[PET-MAD-S 1.6 (machine-learned potential)] tetragonal RbAuS₂ (P4/mbm): elastic constant C44 = 11.35 GPa, Poisson's ratio (Hill average) = 0.277, longitudinal speed of sound in a polycrystal = 3.038 km/s, transverse speed of sound in a polycrystal = 1.688 km/s, elastic Debye temperature = 187.0 K
[DFT (LDA)] Zn4SeS3 (Cm): volume = 19 Å³/atom
[optPBE-vdW] tetragonal RhPt₂Zn (I4/mmm), (100)-oriented surface, film 5.8 angstroms in thickness: net magnetic moment = 0.0 μB/atom
[BEEF-vdW] rhombohedral Pt₂Ag₃ (R-3m), copper incorporated on the silver sublattice (Cu(Ag)) (next to 6 Ag and 6 Pt), 1 out of 21: density of states within about 0.4 eV of the Fermi level = 0.404 states/eV per atom
[DFT (LDA)] CuI (P-3m1), sheet, 2 layers: hole mass (harmonic mean over directions) = 0.566 m_e
[DFT-r2SCAN] rhombohedral palladium (R-3m), (0001)-oriented surface, film 4.5 angstroms in thickness: density of states within about 0.2 eV of the Fermi level = 2.120 states/eV per atom
[B3PW91] orthorhombic TaVO₅ (Pnma): computed widest gap near the Fermi level = 3.827 eV, computed gap between filled and empty levels = 3.827 eV
[DFT-PBEsol] tetragonal Ga₄NbVP₂O₁₆ (I-4): energy of mixing from Ga2VPO8 and Ga2NbPO8 in the P-4 structure = -0.105 meV/atom
[DFT-r2SCAN] orthorhombic Na₂PtSe₂ (Cmc2₁), (100)-oriented surface, film 5.6 angstroms in thickness: mean distance to the nearest neighbour = 2.605 Å, distance between the film's outermost nuclei = 4.043 Å, shortest distance between two atoms = 2.358 Å
[BEEF-vdW] rhombohedral TaMo₆ (R-3m), (10-11)-oriented surface, film 7.6 angstroms in thickness (remark: doubtful: it includes the strain energy of another functional's geometry): surface energy = 3.2 J/m2
[vdW-DF2] SrCuBi (P63/mmc), Cd substituting for Cu, 1 in 8: substitution energy = 0.5 eV
[r²SCAN+SOC] cubic CaLaZnIn (F-43m), gallium incorporated on the indium sublattice (Ga(In)), 1 out of 8 (remark: doubtful: it includes the strain energy of another functional's geometry): substitution energy = 0.0 eV
[PET-OMat-S (machine-learned potential)] orthorhombic WAlO₄ (Cmmm), (100)-oriented surface, film 15.9 angstroms in thickness: surface energy = 2.4 J/m2
[vdW-DF3-opt1] NbPd₂, (110) thin film, ca. 9 Å thick, outermost niobium exchanged for hafnium: computed band gap = 0.0 eV
[DFT (LDA)] cubic IrPdCuGa (F-43m), cadmium incorporated on the gallium sublattice (Cd(Ga)), 1 out of 8: density of states within about 0.4 eV of the Fermi level = 0.505 states/eV per atom
[DFT-HSE06] orthorhombic TaNbMnB₄ (Imm2): net magnetic moment = 0.4 μB/atom
[DFT-r2SCAN] Ti8Si2C3N3 (P-3m1), Zr substituting for Ti (next to 6 N), 4.17% Zr: density of states within about 0.4 eV of the Fermi level = 0.314 states/eV per atom
[DFT (LDA)] Ti5VGa6 (Immm), neutral Ga-on-Ti antisite (site 2 of 3), 36-atom cell: density of states within about 0.4 eV of the Fermi level = 0.670 states/eV per atom
[vdW-DF2] In3Ga4As7 (R3), neutral As-on-In antisite, 28-atom cell, from the pure elements (remark: doubtful: it includes the strain energy of another functional's geometry): formation energy = 1.4 eV
[DFT-PBEsol] tetragonal Co₄PtAl₅ (P4/mmm), (110)-oriented surface, film 4.0 angstroms in thickness: density of states within about 0.2 eV of the Fermi level = 1.130 states/eV per atom, spin polarisation near the Fermi level = -38.73 %, largest spin moment on one atom = 1.079 μB
[DFT-r2SCAN] monoclinic NiC₂N₂S₂ (C2/m), neutral native carbon interstitial (Cᵢ), supercell size: 42 atoms: computed widest gap near the Fermi level = 0.769 eV, computed gap between filled and empty levels = 0.769 eV; vs measured: undoped NiC2N2S2 (C2/m): band gap 2.5 eV (powder, diffuse reflectance)
[DFT-PBEsol] monoclinic KEuPdO₃ (C2/m), (100)-oriented surface, film 18.9 angstroms in thickness: largest spin moment on one atom = 6.208 μB
[PET-OMat-S+D3(BJ) (machine-learned potential)] TiSn4S9Se (P1), neutral S vacancy (site 5 of 9), 30-atom cell, from the pure elements: formation energy = 2.0 eV
[DFT-r2SCAN] In₂Ga₂S₃Te₃, selenium incorporated on the sulfur sublattice (Se(S)) (site 1 of 3) in a sheet, 1 out of 6: lattice constant a = 3.953 Å, lattice constant b = 6.695 Å, height between the outermost atoms = 8.156 Å, mean distance from the doped site to its 3 nearest neighbours = 2.506 Å, change in area per atom = 0.782 %
[SG4] Y₃Pt₂Ni, (110) thin film, around 12 Å thick, {110} surface in the parent cubic setting, substitutional Au on the outermost Pt sites (remark: doubtful): work function = 3.1 eV
[DFT-PBEsol] CaGeO3 perovskite (Pnma), As substituting for O (5-fold site), 1 in 24: net spin moment of the cell = 1 μB, largest spin moment on one atom = 0.343 μB
[DFT-HSE06] Ca2CdBi2 (Cmc21), Zn substituting for Cd, 1 in 6: computed widest gap near the Fermi level = 0.526 eV, computed gap between filled and empty levels = 0.526 eV
[DFT-PBEsol] tetragonal V₅S₄ (I4/m), (101)-oriented surface, film 8.8 angstroms in thickness: density of states within about 0.2 eV of the Fermi level = 0.739 states/eV per atom
[DFT-HSE06] MnAu14Ge (Amm2), neutral Mn interstitial, 32-atom cell, from the pure elements (remark: doubtful: it includes the strain energy of another functional's geometry): formation energy = 1.1 eV
[DFT-r2SCAN] Mo3S4 (R-3), Cl substituting for S (3-fold site), 1 in 16: substitution energy = -0.6 eV
[sX-LDA] RbKPtTe2 (Imm2): computed smallest direct gap = 1.812 eV, hole mass (harmonic mean over directions) = 0.492 m_e
[r²SCAN+rVV10] Mg4RhAg3 (P4/mmm): density of states within about 0.4 eV of the Fermi level = 0.281 states/eV per atom